Computed values

ordered CrSe0.5Te0.5 (#164) / PBE / D(E) averaged from about 0.4 eV below to about 0.4 eV above EF: 0.548 states/eV per atom / spin polarization around the Fermi energy: 57.93 % / largest single-site spin moment (m_max): 3.659 μB
willemite-II silicon nitride, O substitutional on N, O doping level: 6.25% / PBEsol / lattice parameter a: 6.474 Å / average bond length at the dopant site (3 nearest neighbors): 1.821 Å / relative variation of the volume per atom: 0.803 %
L10 NiPt (#123) / PBE / cell volume per atom: 13.4 Å3/atom
(001) dicopper antimonide surface (#129), 6.1 Å thick film / LDA (remark: doubtful: it includes the strain energy of another functional's geometry) / surface energy per unit area: 0.69 J/m2
Mg2GeSiN4 (Pc), neutral Si vacancy, 32-atom cell / PBE / largest single-site spin moment (m_max): 0.530 μB
niobium subcarbide (#164), N substitutional on C, 11.1% N-doped, under -1% (0001) epitaxial strain / PBEsol / D(E) averaged from about 0.4 eV below to about 0.4 eV above EF: 0.464 states/eV per atom
(010) ordered NiGe0.5Si0.5 surface (#26), 17.0 Å thick film / PBEsol / surface energy per unit area: 2.27 J/m2
Fe1 Ni1 Pt2 (#47) / MACE-MPA-0 (machine-learned potential) / cell volume per atom: 13.7 Å3/atom
tetragonal PTO, In substitutional on Pb, 1-in-6 replacement / r2SCAN (remark: doubtful: it includes the strain energy of another functional's geometry) / substitution energy E_sub: 0.92 eV
Mo2 Se8 Ta1 W1 (#187), neutral interstitial H, simulation box of 36 atoms / PBE+D3(BJ) / D(E) averaged from about 0.4 eV below to about 0.4 eV above EF: 0.301 states/eV per atom
(001) C54 titanium digermanide surface, 4.4 Å thick film / PET-OMAD-S (machine-learned potential) / surface energy per unit area: 1.49 J/m2
ordered Hf0.125Ti0.875Si (#6) / r2SCAN / D(E) averaged from about 0.4 eV below to about 0.4 eV above EF: 0.362 states/eV per atom
ordered GaTe0.5Se0.5 (#160), 2D sheet, 1-layer / PBEsol+D3 (remark: doubtful) / EA: 3.60 eV
(110) elemental silver surface, 10.0 Å thick film / SCC-DFTB (tight binding) / total density of states (TDOS) at EF: 0.291 states/eV per atom
Co1 Cu3 (#221) / MACE-MPA-0 (machine-learned potential) / bulk elastic modulus: 141 GPa
Bi2 Cl2 S1 Se1 (#26) / PW91 / effective mass of electrons: 0.41 m₀
ordered Zr0.5Ti0.5Si2 (#38), Hf substitutional on Ti, 1-in-5 replacement / r2SCAN / D(E) averaged from about 0.4 eV below to about 0.4 eV above EF: 0.248 states/eV per atom
Cu1 Ni1, (100) thin film, parent-cubic {111} orientation, thickness of about 8 Å, with replacement of the outermost copper by palladium / WC / calculated energy band gap: 0.00 eV
Fe2 Pb1 Ru1 (#225) / PBE / D(E) averaged from about 0.2 eV below to about 0.2 eV above EF: 1.141 states/eV per atom / mean Fermi velocity ⟨vF⟩: 2.886 10⁵ m/s / spin polarization around the Fermi energy: -49.36 % / largest single-site spin moment (m_max): 2.258 μB
BeAl2Ni3 (P-3m1) / SevenNet-0 (machine-learned potential) / G_VRH: 32.12 GPa / E_VRH: 90.67 GPa / maximum phonon frequency at Γ (simulation cell): 313.9 cm^-1 / mixing energy relative to BeNi and AlNi in the Pm-3m structure: 18.19 meV/atom / Poisson's ratio (Hill): 0.412 / aggregate compressional wave velocity VP: 5.985 km/s
SiSn (F-43m), (110) surface, 4.3 Å film, hydrogen-capped / PBEsol / EA: 3.15 eV
hafnium orthosilicate (#31) / MACE-MPA-0+D3(BJ) (machine-learned potential) / cell volume per atom: 10.1 Å3/atom; vs expt.: HfSiO4 (I41/amd): volume = 10.73 Å³/atom (diffraction)
ordered Ta0.25Nb0.75C (#187), neutral vacant Ta site, simulation box of 32 atoms / PBEsol / mean radial displacement of the defect's first coordination shell (positive outward): 0.048 Å / largest displacement of a host atom: 0.101 Å
Ga2AlAsSb2 (P3m1), (11-20) surface, 6.5 Å film / revPBE (remark: doubtful: it includes the strain energy of another functional's geometry) / surface energy per unit area: 0.45 J/m2